1. wurtzite GaN (P63mc): Tersoff (force field) volume 11.4 Å3/atom [experiment: volume 11.52 Å³/atom (diffraction)]